compound & symmetry & system & observed & method & remark & result \\
\hline
Gd3FeGaS7 & P63 & - & volume = 20.78 Å³/atom (293 K, diffraction) & PBE+U & - & cell volume per atom 21 A^3/atom \\
Heusler Ni$_2$MnGe & - & at 7.5 GPa & - & DFT (PBE) & - & cell volume per atom 12 A^3/atom \\
rutile TiO$_2$ & - & - & - & vdW-DF & - & minimum optical phonon frequency ω$_{min}$ at the Γ point (imaginary modes negative) -130.5 cm^-1 \\
tetragonal CdBeSi$_2$P$_4$ & I-4 & at 4 GPa & - & DFT (PBE) & - & effective mass of electrons 0.79 m0 \\
cubic AlCuNiCo & F-43m & - & - & DFT (PBEsol) & not the ground state & calculated energy band gap 0.0 eV \\
rhombohedral AlAuSSe & R3m & - & - & DFT (PBEsol) & - & calculated energy band gap 0.0 eV \\
Cu & Fm-3m & - & - & PW91 & - & near-Fermi-level density of states (DOS, window half-width ≈ 0.2 eV) 0.306 states/eV per atom; ⟨v$_F$⟩ 10.84 10⁵ m/s \\
rhombohedral GeSb$_2$Te$_4$ & R-3m & uniaxially strained by +2% along [1-100], zero transverse strain & - & DFT-LDA & doubtful & near-Fermi-level density of states (DOS, window half-width ≈ 0.2 eV) 0.337 states/eV per atom \\
K2SeBr6 & Fm-3m & -0.5% biaxial strain in the (001) plane & - & DFT (PBEsol) & - & effective mass of electrons 0.31 m0 \\
monoclinic Sn$_3$GeSi$_2$N$_8$ & C2 & - & - & HSE06@PBE & - & calculated direct band gap 2.259 eV \\
rhombohedral SnGeSi$_6$ & R3m & (0001) plane strained biaxially by +2.4% & - & SevenNet-0 (machine-learned potential) & - & minimum optical phonon frequency ω$_{min}$ at the Γ point (imaginary modes negative) 104.7 cm^-1 \\
tetragonal CdSnO$_2$ & P4mm & - & - & DFT-LDA & doubtful: the average over energy may be far from the value at the Fermi level itself, and can even change the other way & near-Fermi-level density of states (DOS, window half-width ≈ 0.4 eV) 0.306 states/eV per atom \\